crystal & symmetry & theory & remark & result & measured \\
\hline
wolframite-type zinc molybdate & - & the RPA on formation and cohesion (on r2SCAN's orbitals) & - & formation energy E$_f$ at the RPA level -1.89 eV/atom; RPA cohesive energy 4.77 eV/atom & ZnMoO4 (P-1): formation enthalpy -1139.7 kJ/mol, or -1.9687 eV/atom \\
Ti$_6$O$_2$N & #162 & the RPA on formation and cohesion (on r2SCAN's orbitals) & from hcp Ti & formation energy E$_f$ at the RPA level -1.69 eV/atom & - \\
Sr$_2$Bi & #139 & the RPA on formation and cohesion (on r2SCAN's orbitals) & - & formation energy E$_f$ at the RPA level -0.91 eV/atom; RPA cohesive energy 2.77 eV/atom & - \\
magnesium metaborate (MgB$_2$O$_4$) & #15 & the RPA on formation and cohesion (on r2SCAN's orbitals) & - & formation energy E$_f$ at the RPA level -2.79 eV/atom; RPA cohesive energy 5.99 eV/atom & - \\
calcium hydrosulfide (Ca(SH)$_2$) & #164 & the RPA on formation and cohesion (on r2SCAN's orbitals) & - & formation energy E$_f$ at the RPA level -1.04 eV/atom; RPA cohesive energy 3.38 eV/atom & - \\
scheelite zirconium germanate & - & the RPA on formation and cohesion (on r2SCAN's orbitals) & from hcp Zr & formation energy E$_f$ at the RPA level -2.82 eV/atom & - \\
AgAu$_3$In & #11 & the RPA on formation and cohesion (on r2SCAN's orbitals) & from fcc In & formation energy E$_f$ at the RPA level -0.10 eV/atom & - \\
NaSb & P21/c & the RPA on formation and cohesion (on r2SCAN's orbitals) & - & formation energy E$_f$ at the RPA level -0.44 eV/atom; RPA cohesive energy 2.31 eV/atom & formation enthalpy -0.3426 eV/atom (selected value of Hultgren et al.) \\
Tc$_2$FeAl$_3$ & #47 & the RPA on formation and cohesion (on r2SCAN's orbitals) & - & formation energy E$_f$ at the RPA level -0.24 eV/atom; RPA cohesive energy 4.87 eV/atom & - \\
Na$_2$MgBr$_4$ & #65 & the RPA on formation and cohesion (on r2SCAN's orbitals) & - & formation energy E$_f$ at the RPA level -1.83 eV/atom; RPA cohesive energy 2.98 eV/atom & - \\
Mg$_2$AgIn$_8$ & #123 & the RPA on formation and cohesion (on r2SCAN's orbitals) & from fcc In & formation energy E$_f$ at the RPA level -0.01 eV/atom & - \\
orthorhombic lanthanum indate & - & the RPA on formation and cohesion (on r2SCAN's orbitals) & from fcc In & formation energy E$_f$ at the RPA level -2.78 eV/atom & - \\
La$_3$RuIn & #194 & the RPA on formation and cohesion (on r2SCAN's orbitals) & from fcc In & formation energy E$_f$ at the RPA level -0.29 eV/atom & - \\
LiMnO$_4$·3H$_2$O & #186 & the RPA on formation and cohesion (on r2SCAN's orbitals) & from α-Mn & formation energy E$_f$ at the RPA level -1.191 eV/atom & - \\
CdCN2 & R-3m & the RPA on formation and cohesion (on r2SCAN's orbitals) & - & formation energy E$_f$ at the RPA level 0.11 eV/atom; RPA cohesive energy 4.31 eV/atom & - \\
wurtzite BeO & P63mc & the RPA on formation and cohesion (on r2SCAN's orbitals) & - & formation energy E$_f$ at the RPA level -3.07 eV/atom; RPA cohesive energy 5.90 eV/atom & formation enthalpy -145.7 kcal/mol (bromellite), cohesive energy 1172 kJ/mol (heats of formation) \\
Fe3CoGa & R-3m & the RPA on formation and cohesion (on r2SCAN's orbitals) & from ferromagnetic hcp Co & formation energy E$_f$ at the RPA level -0.112 eV/atom & - \\
CrVO4-type vanadium(III) phosphate & - & the RPA on formation and cohesion (on r2SCAN's orbitals) & from bcc V and O2 molecules & formation energy E$_f$ at the RPA level -2.461 eV/atom & - \\
ZrNb$_3$In$_2$C$_2$ & #156 & the RPA on formation and cohesion (on r2SCAN's orbitals) & from hcp Zr and fcc In & formation energy E$_f$ at the RPA level -0.60 eV/atom & - \\
LaMg$_2$H$_7$ & #92 & the RPA on formation and cohesion (on r2SCAN's orbitals) & - & formation energy E$_f$ at the RPA level -0.40 eV/atom & - \\
BaZn2O3 & Immm & the RPA on formation and cohesion (on r2SCAN's orbitals) & - & formation energy E$_f$ at the RPA level -2.11 eV/atom; RPA cohesive energy 4.01 eV/atom & - \\
Ce$_2$Ru$_2$Sn & #65 & the RPA on formation and cohesion (on r2SCAN's orbitals) & from white Sn & formation energy E$_f$ at the RPA level -0.499 eV/atom & - \\
zinc-blende Ge$_{0.5}$Si$_{0.5}$ & - & the RPA on formation and cohesion (on r2SCAN's orbitals) & - & formation energy E$_f$ at the RPA level 0.00 eV/atom; RPA cohesive energy 4.16 eV/atom & - \\
Ti$_5$VC$_6$ & #12 & the RPA on formation and cohesion (on r2SCAN's orbitals) & from hcp Ti & formation energy E$_f$ at the RPA level -0.85 eV/atom & - \\
WC-type VN & P-6m2 & the RPA on formation and cohesion (on r2SCAN's orbitals) & - & formation energy E$_f$ at the RPA level -1.179 eV/atom & VN (Fm-3m): formation enthalpy -52 kcal/mol (298 K) \\